compound  symmetry  system  measured  theory  result
TiGeO4  #51  2 + 2 superlattice  -  DFT-PBEsol  density 4.637 g/cm3; average nearest-neighbour interatomic distance 1.901 Å; cell length a 3.745 Å; cell length b 3.692 Å; c lattice constant 9.556 Å; mean interatomic distance between germanium and its 6 nearest neighbouring atoms 1.899 Å
ZnCdC2O6  #155  2 + 2 superlattice  -  DFT-PBEsol  density 4.774 g/cm3; average nearest-neighbour interatomic distance 1.470 Å; cell length a 4.790 Å; c lattice constant 31.28 Å; mean interatomic distance between cadmium and its 6 nearest neighbouring atoms 2.289 Å; mean interatomic distance between zinc and its 6 nearest neighbouring atoms 2.113 Å
AgPt  #59  2 + 2 superlattice  -  DFT-PBEsol  density 16.01 g/cm3; average nearest-neighbour interatomic distance 2.757 Å; cell length a 2.757 Å; cell length b 4.015 Å; c lattice constant 5.677 Å; mean interatomic distance between platinum and its 12 nearest neighbouring atoms 2.804 Å
NaNbO3  #161  -  a = 5.481, c = 13.685 Å (12 K, neutron powder diffraction); NaNbO3 (orthorhombic, Pbcm): density 4.55 g/cm³  DFT-PBE  density 4.413 g/cm3; average nearest-neighbour interatomic distance 2.003 Å; cell length a 5.544 Å; c lattice constant 13.90 Å; mean interatomic distance between sodium and its 6 nearest neighbouring atoms 2.499 Å
HfZrCN  #187  2 + 2 superlattice  -  DFT-PBE  density 9.882 g/cm3; average nearest-neighbour interatomic distance 2.286 Å; cell length a 3.224 Å; c lattice constant 11.04 Å; mean interatomic distance between nitrogen and its 6 nearest neighbouring atoms 2.335 Å; mean interatomic distance between carbon and its 6 nearest neighbouring atoms 2.301 Å
CaLa  #123  3 + 3 superlattice  -  DFT-PBEsol  density 4.007 g/cm3; average nearest-neighbour interatomic distance 3.632 Å; cell length a 3.701 Å; c lattice constant 16.24 Å; mean interatomic distance between calcium and its 12 nearest neighbouring atoms 3.817 Å; mean interatomic distance between lanthanum and its 12 nearest neighbouring atoms 3.675 Å
Zn2AlInP2S2  #160  2 + 2 superlattice  -  DFT-PBEsol  density 3.911 g/cm3; average nearest-neighbour interatomic distance 2.347 Å; cell length a 3.919 Å; c lattice constant 76.35 Å; mean interatomic distance between indium and its 4 nearest neighbouring atoms 2.471 Å; mean interatomic distance between aluminum and its 4 nearest neighbouring atoms 2.357 Å
SiGeN2O  Cm  1 + 1 superlattice  -  DFT-PBE  density 3.639 g/cm3; average nearest-neighbour interatomic distance 1.730 Å; cell length a 5.688 Å; cell length b 9.201 Å; c lattice constant 5.048 Å; conventional unit-cell parameter β 90.52 °